cubic SrRuO$_{3}$ in Pm-3m, No. 221 was studied in DFT (r2SCAN) (remark: not the ground state; doubtful), where its magnetic moment per atom equals 0.44 μ_B/atom. Experiment gives SrRuO3 (orthorhombic perovskite, Pnma) a saturation moment per atom of 0.32 μB (single crystal, magnetization). Within DFT (PBE), a two-dimensional (2D) nanosheet of TiTe$_{2}$ is found to have a density of states within about 0.2 eV of the Fermi energy of 0.480 states/eV per atom. Within rigid-ion Morse (force field), Ba2SrTi3O9 in P4mm (+1.6% biaxial strain in the (001) plane) is found to have an energy difference ΔE with respect to the unstrained lattice of 4.271 meV atom⁻¹ and a ⟨σ$_{∥}$⟩ (tension positive) of 3.323 GPa. AlSbO$_{4}$ in P2$_{1}$, No. 4 (at 1.5 GPa) was studied in DFT (PBE), where its atomic volume equals 17.9 A^3/atom. Within HSE06@PBE, HfZrSe4 in Pc (+1% biaxial strain in the (010) plane) is found to have a calculated minimum vertical band gap of 1.948 eV. Ir$_{2}$Pd in I4/mmm, No. 139 (+0.8% equibiaxial strain in (001)) was studied in PET-OMat-S (machine-learned potential), where its energy difference ΔE with respect to the unstrained lattice equals 2.316 meV atom⁻¹ and its ⟨σ$_{∥}$⟩ (tension positive) equals 3.114 GPa. Within PBE+D3(BJ), AuO$_{2}$ in Cmcm, No. 63 is found to have an enthalpy of formation of 0.24 eV per atom. Within DFT (PBE), PbGeSi2O8 in Pm (remark: doubtful) is found to have a hole effective mass m$_{h}$* harmonically averaged over directions of 4.746 m₀.